Computed values

GGA-PBEsol predicts that the monoclinic Al2Si2O7 (001) surface (C2/c) (film 13.2 angstroms in thickness) has an E_vac − E_VBM of 6.9 eV. GGA-PBEsol gives a S(Cl) center in a sheet of CdCl2 (site fraction 1/24) (remark: doubtful) an E_vac − E_VBM of 7.4 eV. DFT-LDA predicts that the alpha-cristobalite SiO2 (001) surface (film 5.3 angstroms in thickness) has an E_vac − E_VBM of 8.2 eV. Measurements on SiO2 (amorphous) find an ionisation energy of 9.4 eV. PBE+D3(BJ) predicts that an ultrathin sheet of hexagonal ordered GaTe0.5Se0.5 (P6_3mc) (1 ML) (remark: doubtful) has an E_vac − E_VBM of 5.1 eV. r²SCAN predicts that an ultrathin sheet of 3R-MoS2 (R3m) (2 layers thick) (remark: doubtful) has an E_vac − E_VBM of 5.6 eV. When MoS2 (2H monolayer, P63/mmc) is measured, the ionisation energy is 6.02 eV (monolayer, UPS). r²SCAN predicts that the cubic double perovskite Ba2CaMoO6 (110) surface (film 6.0 angstroms in thickness) has an E_vac − E_VBM of 4.9 eV. GGA-PBE predicts that the rhombohedral ordered Mg0.5Zn0.5S (11-20) surface (R3m) (film 7.8 angstroms in thickness) has an E_vac − E_VBM of 6.2 eV. optB88-vdW gives the (11-20) surface of α-GeTe (R3m) (12.5 Å film) an E_vac − E_VBM of 4.7 eV.